Calculated properties

According to PBEsol, rhombohedral AuScO2 (R-3m) has an atomic volume of 13 Å³ per atom.

According to r2SCAN, Y2Pt2Ag (Immm) has an electron-phonon interaction constant lambda of 0.292 and an electron mean free path at 300 K of 8.327 nm.

According to HISS, trigonal TiSb2O6F2 (P-3) has a computed energy band gap of 5.5 eV.

At the HSEsol+SOC level, orthorhombic TaTi2 (Cmcm) shows a computed energy band gap of 0.0 eV.

According to PBEsol, tetragonal RhIrMnW (I-4m2) (remark: not the ground state; without LO-TO splitting) has a highest-frequency Γ mode without LO–TO splitting of 234 cm^-1.

At the r2SCAN level, rhombohedral BaTiO3 (R3m) (-0.8% biaxial strain in the (11-20) plane) shows a lattice parameter along the a axis of 5.651 Å, a lattice parameter c of 6.938 Å, a density of 6.020 g/cm^3, a ⟨d_NN⟩ of 2.053 Å, a shortest Ti–neighbor distance in the first coordination shell of 1.874 Å and a maximum first-shell Ti–neighbour separation r_max of 2.149 Å. Experiment gives unstrained BaTiO3 (phase not stated) a density of 5.9 g/cm³ (described as isotropic). Experiment gives unstrained BaTiO3 (rhombohedral, R3m) a = 5.656, c = 6.951 Å (hexagonal axes).

According to HLE17, Pb4SSe2Te (P4/mmm) (-0.5% biaxial strain in the (001) plane) has a computed lowest direct bandgap of 0.807 eV.

According to BEEF-vdW, orthorhombic La2MgO4 (Imma) has an atomic volume of 16 Å³ per atom.

At the WC level, orthorhombic Pd2Lu2Si (Immm) shows a computed energy band gap of 0.0 eV.

According to r2SCAN, Ba (Im-3m) (+3% biaxial strain in the (001) plane) has a resistivity ρ at 300 K of 27 micro-ohm cm. Experiment gives unstrained Ba (Im-3m) a resistivity of 36 μΩ cm (293 K).

According to PET-OMat-S (machine-learned potential), Nb7Ge (Pm-3) has an atomic volume of 18 Å³ per atom.

At the PBEsol level, tetragonal Cu2LiP2 (I4/mmm) shows an atomic volume of 14 Å³ per atom. In the lab, it shows a volume of 14.43 Å³/atom (diffraction).

At the r2SCAN level, PbZn4Se2Te3 (R3m) shows a direction-averaged hole mass m_h (harmonic mean) of 0.327 m_e.

At the AM05 level, cubic CaNaRb2F6 (Fm-3m) (remark: doubtful: the average over energy may be far from the value at the Fermi level itself, and can even change the other way) shows a DOS within ~0.2 eV of E_F of 2.036 states/eV per atom.

At the r2SCAN level, monoclinic RuRb4O4 (C2/m) shows a mean Ru-site bond distance (CN = 4) of 1.895 Å.

According to r2SCAN, monoclinic SnZrS3Se (C2/m) has a direction-averaged hole mass m_h (harmonic mean) of 0.596 m_e.